Calculated properties

Formula; Space group; System; Functional; Remark; Result; experiment
anhydrous copper nitroprusside (CuFeC5N6O); -; +0.8% biaxial strain parallel to (110); PBEsol+DMFT; -; calculated bandgap energy 1.75 eV; -
montroydite (mercury monoxide); Pnma, no. 62; [100] axis strained uniaxially by -0.75%; HSE06@PBE; -; calculated lowest direct band-gap energy E_dir 2.668 eV; -
C7H5BrSe2; P21, no. 4; -; DD-r²SCANH; -; calculated bandgap energy 2.42 eV; -
NiV2Si2; P4/mbm; -; DFT-PBEsol; doubtful: two programs disagree under PBEsol; imaginary part of the refractive index at 589 nm 2.901; -
PbCdSnSe3; P3m1; -; DFT (r2SCAN); -; average volume per atom 26.5 Å³ per atom; -
ScPt5Sn2; I4/mmm; -; PET-OMAD-S (machine-learned potential); -; lowest ω_opt(Γ) (< 0 if imaginary) 61.82 cm⁻¹; -
MoSnS4; -; 2D sheet, both in-plane lattice constants changed by +0.8%; DFT (r2SCAN); -; "total energy per atom referenced to zero strain 1.056 meV/atom; average in-plane stress (tensile positive) 0.696 N/m"; -
Ga7P4Sb3; R3m, no. 160; +0.75% biaxial strain parallel to (11-20); DFT-PBEsol; -; "total energy per atom referenced to zero strain 1.038 meV/atom; average in-plane stress (tensile positive) 1.056 GPa"; -
Zr2Hf2C3O; R-3m, no. 166; under an applied pressure of 15 GPa; r²SCAN+SOC; -; density of states N(E) averaged over approximately E_F ± 0.2 eV 0.272 states/eV per atom; -
Y8Te3; R-3m, no. 166; under an applied pressure of 2 GPa; AM05; -; density of states N(E) averaged over approximately E_F ± 0.4 eV 1.136 states/eV per atom; -
Al2PtRu; Pmmm, no. 47; P4/mmm ordering, 33% unlike pairs; mBEEF; doubtful: it includes the strain energy of another functional's geometry; relative energy vs. the P4/mmm ordering with 67% heteroatomic pairs 38.09 meV/atom; -
Fe3Ta2Zr; P4/mmm, no. 123; -; DFT (LDA); -; "density of states N(E) averaged over approximately E_F ± 0.2 eV 0.860 states/eV per atom; spin polarisation near the Fermi level 58.32 %; largest local spin magnetic moment μ_spin 0.779 μ_B"; -
lanthanum sesquioxide (La2O3); Pnma, no. 62; +0.5% biaxial strain parallel to (100); DFT (r2SCAN); -; "maximum distance from O to its first-shell neighbors 2.790 Å; out-of-plane strain ε_⊥ for the (100) orientation -0.425 %"; -
PdHf2Sb3; P-4m2, no. 115; -; DFT-PBEsol; -; average volume per atom 21.5 Å³ per atom; -
dimanganese boride (Mn2B); I4/mcm, no. 140; [100] axis strained uniaxially by +3%; WC; -; calculated bandgap energy 0.00 eV; unstrained Mn2B (phase not stated): band gap = 0 eV (a metal, no gap)
Cr2LaSi2; I4/mmm, no. 139; [110] axis strained uniaxially by +1.6%; DFT-PBEsol; -; magnetization M 0.00 μB per atom; -
Ti2MoGe2Si4; C222; -0.75% biaxial strain in the (100) plane; PET-OMAD-S (machine-learned potential); -; "total energy per atom referenced to zero strain 1.901 meV/atom; average in-plane stress (tensile positive) -2.838 GPa"; -
C6H6Ga2F2O4; P-1, no. 2; -; r²SCAN+D3(BJ); -; formation energy per atom -0.85 eV per atom; -
VZr2S4Te2; Cm, no. 8; -; r²SCAN+D3(BJ); -; "length of lattice vector a 14.13 Å; cell length b 3.614 Å; cell length c 9.469 Å; density 4.551 g/cc; average nearest-neighbor distance 2.550 Å; cell angle beta (conventional cell) 111.4 degrees"; -
Al4B3Sb7; Imm2, no. 44; -; PET-OMat-S (machine-learned potential); without LO-TO splitting; top zone-centre optical mode 515 cm⁻¹; -
In2Ag6Ni3; C2/m, no. 12; -; MACE-MPA-0 (machine-learned potential); -; bulk modulus B 96 GPa; -
Ti3Pd5; P4/mmm; at 5 GPa; DFT (r2SCAN); -; "length of lattice vector a 3.245 Å; cell length c 11.36 Å; density 9.382 g/cc; average nearest-neighbor distance 2.639 Å; shortest Ti–neighbor distance in the first coordination shell 2.589 Å; maximum distance from Ti to its first-shell neighbors 3.245 Å"; Ti3Pd5 (tetragonal tP8, P4/mmm) at ambient pressure: a = 3.263, c = 11.436 Å
C5H5Br5; P21/c, no. 14; under an applied pressure of 8 GPa; r²SCAN+D3(BJ); -; "length of lattice vector a 9.656 Å; cell length b 7.676 Å; cell length c 10.29 Å; density 4.110 g/cc; average nearest-neighbor distance 1.367 Å; shortest C–neighbor distance in the first coordination shell 1.080 Å"; C5H5Br5 (P21/c): a = 10.635, b = 8.46, c = 11.203 Å (single crystal, 150 K, single-crystal X-ray diffraction, on the paper's own axes)
Co3Si; P63/mmc, no. 194; -; BEEF-vdW; -; average volume per atom 10.5 Å³ per atom; -